In the lab, Ge (Fd-3m) shows a Poisson's ratio of 0.28, a Knoop hardness of 7.65 GPa, a longitudinal speed of sound of 5.41 km/s, a transverse speed of sound of 3.1 km/s (293 K) and a Debye temperature of 375 K (0 K, from elastic constants).
Q: What does r2SCAN+rVV10 give for germanium?
A: The Poisson's ratio (Hill average) is 0.207, the Vickers hardness (empirical estimate) is 8.285 GPa, the longitudinal speed of sound in a polycrystal is 5.294 km/s, the transverse speed of sound in a polycrystal is 3.217 km/s and the elastic Debye temperature is 373.5 K.

Q: What does GGA-PBEsol give for MnWSb2 (space group P-3m1, #164) (under 6 GPa pressure)?
A: The largest spin moment on one atom is 2.233 μB.

In the lab, GaSb (F-43m) shows a shear modulus of 34.2 GPa (isotropic average of measured elastic constants), a Young's modulus of 88 GPa (zincblende, isotropic polycrystal average), a C11 of 88.87 GPa (single crystal, 293 K, ultrasonic), a C12 of 40 GPa and a C44 of 43.2 GPa (cubic).
Task: estimate the PBEsol+D3 result for gallium(III) antimonide.
Answer: shear modulus (Hill average) 31.64 GPa, Young's modulus (Hill average) 79.84 GPa, elastic constant C11 84.67 GPa, elastic constant C12 41.38 GPa and elastic constant C44 40.81 GPa

Q: What does LAK give for VHfTa2C2 (space group Amm2, #38) (under 6 GPa pressure)?
A: The density of states within about 0.2 eV of the Fermi level is 0.435 states/eV per atom.

When unstrained BaTiO3 (P4mm) is measured, the smallest direct gap is 3.05 eV (298 K, optical absorption).
Task: estimate the GW (G0W0 from PBEsol) result for tetragonal barium metatitanate (space group P4mm, #99) (uniaxial strain ∥ [001]: -1%).
Answer: calculated smallest direct gap 3.708 eV

Task: estimate the LDA result for TaWCN (space group R3m).
Answer: formation energy -0.54 eV/atom

Measurements on SiC (P63mc) find a band gap of 3.2 eV (2H).
Task: estimate the PBE+D3(BJ) result for 2H-carborundum.
Answer: calculated band gap 2.31 eV

Q: What does PBE+D3(BJ) give for Mo2SeTe3 (space group P3m1, #156)?
A: The calculated band gap is 0.44 eV.